DFT results

Within PET-MAD-S 1.6 (machine-learned potential), ordered MgSn₀.₅Si₀.₅As₂ (I-4) ((100) plane strained biaxially by +2%) is found to have a volume per atom of 26.0 A^3/atom.

Within CHGNet 0.3.0 (machine-learned potential), ordered Hg₀.₂Mg₀.₈S (I-4) is found to have a volume per atom of 24.0 A^3/atom.

Within DFT-PBEsol, ScPt₅Sb (P4/mmm) (at 4.5 GPa) is found to have a volume per atom of 16.6 A^3/atom.

P2O2Te (I4/mmm) was studied in HSE12, where its volume per atom equals 13.7 A^3/atom.

Nb2Fe2In (P4/mbm) was studied in MACE-MPA-0 (machine-learned potential), where its volume per atom equals 15.5 A^3/atom.

Within DFT-r2SCAN, Cu₂Al₃ (P-3m1) ((10-10) plane strained biaxially by +0.8%) is found to have a volume per atom of 14.7 A^3/atom.

AlB₂ (P6/mmm) (uniaxially strained by +3% along [11-20]) was studied in optB86b-vdW, where its volume per atom equals 8.8 A^3/atom.

CdBH5 (C2/c) (-1% biaxial strain in the (001) plane) was studied in DFT-r2SCAN, where its volume per atom equals 9.9 A^3/atom.

InTaO₄ (Pnc2) was studied in DFT-PBEsol, where its volume per atom equals 12.1 A^3/atom. When InTaO4 (P2/c) is measured, the volume is 11.98 Å³/atom (diffraction).

Cu₅AuAg₂In₆Sn₂ (Fmm2) ((010) plane strained biaxially by +2.4%) was studied in DFT-r2SCAN, where its volume per atom equals 19.5 A^3/atom.

Within DFT (LDA), MnFeCoNi (I-4m2) (at 12 GPa) (remark: doubtful) is found to have a volume per atom of 9.5 A^3/atom.

Within PET-OMAD-S (machine-learned potential), Ag₂SnSe₃ (Cmc2₁) ((001) plane strained biaxially by -4.5%) is found to have a volume per atom of 25.7 A^3/atom.

Within MACE-MPA-0 (machine-learned potential), CoIrNi₂Cu₂ (C2/m) is found to have a volume per atom of 12.0 A^3/atom.

PuPt₂Si₂ (P4/nmm) ((001) plane strained biaxially by +1.5%) was studied in DFT-PBEsol (remark: not the ground state), where its volume per atom equals 17.3 A^3/atom.

BaIrRhO₆ (P312) (at 8 GPa) was studied in optPBE-vdW, where its volume per atom equals 13.9 A^3/atom.

MgAsP (C222) was studied in DFT-HSE06, where its volume per atom equals 22.7 A^3/atom.